2H-TaTe2 (P63/mmc)
functional: vdW-DF2
volume: 31.5 Å³ per atom
measured: TaTe2 (C2/m): volume = 26.32 Å³/atom (diffraction)

TiNbC2 (P-6m2)
functional: rMS-RPBEl
volume: 12.7 Å³ per atom